r²SCAN run on BiMo16W15 (F-43m, No. 216) finished: theoretical electronic band gap = 0.0 eV
HSE06 with spin-orbit coupling where it matters, at 300 K run on PtSeSn (P213, No. 198) finished: hole density-of-states effective mass (HSE06) = 1.11 m0
HSE06 run on Ba2LaNbO6 (C2/m, No. 12) finished: theoretical electronic band gap = 4.6 eV
r²SCAN run on GaRh2Ta (I4/mmm, No. 139) finished: magnetization M = 0.0 μB per atom
r²SCAN run on TiTaMo (C2/m), (310) surface finished: surface energy σ = 2.5 J/m^2
r2SCAN+rVV10, against HSE06's band edges run on CsSe2Y (R-3m, No. 166), As substituting for Se (As_Se) finished: depth ΔE of the deepest defect level from the closer of E_c and E_v = 1.00 eV, donor level below the CBM = 2.11 eV, defect acceptor level above the valence band edge = 1.00 eV
r²SCAN run on AgSn3Sr3 (C2/m, No. 12) finished: atomic volume = 32 Å³/atom
r²SCAN run on AlHf3N2 (P63/mmc, No. 194) finished: E_form = -1.4 eV atom⁻¹
r²SCAN run on orthorhombic magnesium tin nitride, Li interstitial defect (Li_i) (remark: may include the filling of a band) finished: Li binding energy (one added atom) = -0.81 eV, insertion voltage V_ins (one Li atom added) = -0.81 V
HSE06 run on BeCd4Se5 (I-4, No. 82) finished: theoretical E_g^dir = 1.97 eV, theoretical energy gap including spin-orbit interaction = 1.83 eV
r²SCAN run on FeO6Sr2Ta (P21/c, No. 14) finished: theoretical electronic band gap = 1.9 eV [measured: FeO6Sr2Ta (alloy, Pnma): band gap = 2.08 eV (nanostructure, diffuse reflectance)]
r²SCAN run on Al4LiRu3 (112) (Pmmm, No. 47) finished: E_vac − E_F = 4.3 eV